[DFT-PBEsol] intermetallic RuCoNi2 (F-43m, No. 216), constrained to the MnCoNi2 lattice: ⟨vF⟩ = 1.588 10⁵ m/s, spin polarization ratio near the Fermi energy = 6.99 %, maximum spin magnetic moment on a single atom = 1.569 μ_B
[B3LYP] Hg4SSeTe2 (P3m1), on the lattice of Cd4SSeTe2 (remark: doubtful: the k-mesh, or the interpolation on it, may be too coarse): computed minimum vertical band gap = 0.410 eV
[DFT-PBE] LiAuSb (lithium gold antimonide) (P42/mmc, No. 131) (remark: doubtful: it includes the strain energy of another functional's geometry): total energy with respect to the F-43m-ordered phase = 32.83 meV atom⁻¹
[DFT-PBE] WMoTe4, sheet, +1.2% biaxial strain in its plane: energy relative to the unstrained structure = 2.874 meV atom⁻¹, average in-plane stress (tensile positive) = 1.178 N/m
[PBE+D3(BJ)] MoWS2Se2 (P-6m2, No. 187), uniaxial [1-100] strain of -1%: cell length a = 3.188 Å, cell parameter along the c axis = 12.48 Å, density ρ = 7.541 g/cc, ⟨dNN⟩ = 2.459 Å, d_min(S–first shell) = 2.412 Å, longest S–X distance (X = first-shell neighbor) = 2.420 Å
[DFT-PBE] intermetallic PdNi3In2 (P-6m2, No. 187): DOS within ~0.2 eV of EF = 0.938 states/eV per atom
[DFT-PBE] HgZn3S4 (P3m1), -1.5% biaxial strain in the (0001) plane: cell length a = 3.870 Å, cell parameter along the c axis = 13.14 Å, density ρ = 5.115 g/cc, ⟨dNN⟩ = 2.373 Å, d_min(S–first shell) = 2.341 Å, longest S–X distance (X = first-shell neighbor) = 2.538 Å
[DFT-r2SCAN] Zr2InC MAX phase (P63/mmc), +3% biaxial strain in the (0001) plane: DOS within ~0.2 eV of EF = 0.273 states/eV per atom, energy relative to the unstrained structure = 28.77 meV atom⁻¹, half-trace of the in-plane stress tensor (compression negative) = 8.005 GPa
[DFT-r2SCAN] ordered Sc0.75In0.25N (P4/mmm, No. 123): Hill-averaged shear modulus GH = 144.1 GPa, polycrystalline Young's modulus (Hill) = 350.4 GPa, elastic stiffness c11 = 419.5 GPa, elastic stiffness c12 = 79.08 GPa, elastic stiffness c13 = 123.2 GPa
[HSE06@PBE] WO3 (P4/nmm), +3% shear strain between [001] and [110]: computed minimum vertical band gap = 2.182 eV; vs measured: unstrained WO3 (P21/c): smallest direct gap = 3.5 eV (direct optical gap, photoelectrochemical)
[DFT-r2SCAN] K2NaAlF6 (Fm-3m): computed minimum vertical band gap = 8.113 eV
[LAK] praseodymium oxide bromide (PrOBr) (P4/nmm, No. 129): magnetic moment = 0.7 μB/atom
[DFT-PBEsol] CaFeSi2O6 (C2/c), no spin: volume = 10 Å3/atom; vs measured: CaFeSi2O6 (C2/c): volume = 11.27 Å³/atom (298 K, diffraction)
[DFT-PBE] BaPbZr2O6 (barium lead zirconium oxide) (P4/mmm, No. 123), ε_biax = -0.5% in the (001) plane: energy relative to the unstrained structure = 0.816 meV atom⁻¹, half-trace of the in-plane stress tensor (compression negative) = -1.671 GPa
[MACE-MPA-0 (machine-learned potential)] Sr3ZrSn2O9 (strontium zirconium tin oxide) (Pmm2, No. 25): formation enthalpy = -2.7 eV/atom
[vdW-DF-C09] Na4AsBr (I4/mmm, No. 139), ε_biax = -2% in the (001) plane: volume = 27 Å3/atom